First-principles data

PET-OMAD-S (machine-learned potential) gives ScInN2 (space group P3m1) (-2% biaxial strain in the (0001) plane) an atomic volume of 14.5 Å3/atom.
GGA-PBE gives MgS5Zn4 (space group R3m, no. 160) an atomic volume of 20.7 Å3/atom.
GGA-PBEsol predicts that InLi2Ni (space group F-43m, no. 216) ((111)-plane biaxial strain: -1.2%) has an atomic volume of 14.1 Å3/atom.
rev-vdW-DF2 gives C2Ge3PbSi4 (space group R3m, no. 160) ((0001)-plane biaxial strain: +1.2%) an atomic volume of 17.9 Å3/atom.
PBE+U gives TbCrO3 (space group Pnma) an atomic volume of 11.4 Å3/atom.
r²SCAN predicts that CHfN5Nb5 (space group P3m1, no. 156) (under 8 GPa pressure) has an atomic volume of 10.7 Å3/atom.
revPBE predicts that Co2PI (space group P-6m2) has an atomic volume of 16.3 Å3/atom.
LDA predicts that HgMg6Sn (space group P4/mmm, no. 123) has an atomic volume of 21.3 Å3/atom.
Experimentally, SiO2 (P41212) has a volume of 14.36 Å³/atom (301 K, diffraction). non-SCC DFTB (tight binding) predicts that alpha-cristobalite SiO2 (space group P41212) has an atomic volume of 13.5 Å3/atom.
PET-MAD-S 1.6 (machine-learned potential) gives RhRu3 (space group Pm-3m, no. 221) ((110)-plane biaxial strain: +1%) an atomic volume of 13.8 Å3/atom.
As measured, NTa (P63/mmc) has a volume of 9.89 Å³/atom (diffraction). optB86b-vdW gives NTa (space group P63/mmc, no. 194) an atomic volume of 10.6 Å3/atom.
PET-OMAD-S (machine-learned potential) gives Hg3PbSeTe3 (space group P4/mmm, no. 123) an atomic volume of 27.6 Å3/atom.
GGA-PBEsol gives BrFTl2 (space group Amm2, no. 38) (under 8 GPa pressure) an atomic volume of 21.6 Å3/atom.
In experiments on La2O3 (Ia-3), the volume is 18.62 Å³/atom (diffraction). GGA-PBEsol predicts that La2O3 (space group P6/mmm, no. 191) has an atomic volume of 22.4 Å3/atom.
In experiments on GeS (Pnma), the volume is 20.54 Å³/atom (diffraction). rev-vdW-DF2 gives GeS (space group F-43m) an atomic volume of 27.8 Å3/atom.
GGA-PBEsol predicts that Ag2SeTe (space group R-3m) has an atomic volume of 21.6 Å3/atom.